DFT results

Compound  Space group  Case  Theory  Remark  Result  observed
Mn–Fe pair (neutral atoms, isolated)  -  b = 0 trajectory on the lowest electronic state found, as a function of relative translational energy  scalar-relativistic Hartree-Fock  not checked against measurements  classical turning point at 3 eV 2.069 Å; classical turning point at 10 eV 1.603 Å; classical turning point at 30 eV 1.212 Å; classical turning point at 100 eV 0.912 Å; classical turning point at 300 eV 0.700 Å; classical turning point at 1000 eV 0.513 Å  -
BiPdTe  P2₁3  -  r2SCAN  without dispersion, so weakly bound layers or chains may lie too far apart  lattice constant a 6.726 Å  a = 6.642 Å
(100)-oriented Si₀.₅Ge₀.₅ in the 2×1 dimer reconstruction with one chemisorbed H at every dimer atom  -  O atom (in O2; bonded to O, and to Si of the surface) of reacted O3 (split into O (on Si) and O2 (on Ge and Si)), surface coverage 0.82 nm⁻²  r2SCAN+rVV10  one random arrangement of the alloy; other products may be lower  length of the O–O bond 1.46 Å; r(O_ads–Si_surf) 1.67 Å; height h above the top non-H atom of the adsorbate-free slab 0.7 Å  -
bare Mo(110)  -  reaction [C5H7O2]* + Mo(PhEt)2 → [C5H7O2]Mo(PhEt)* + PhEt (Mo(PhEt)2 = bis(ethylbenzene)molybdenum) at a full inhibitor layer of acetylacetone (enol) (bound by Hacac → C5H7O2* + ½ H2; 3.3 per nm²), less one molecule per cell,, 1.54 nm² cell  rev-vdW-DF2//r2SCAN+rVV10  not checked against measurements; from a constrained structure, not a true saddle  E_TS − E(separated reactants) 1.32 eV; surface reaction barrier starting from the adsorbed state 2.12 eV  -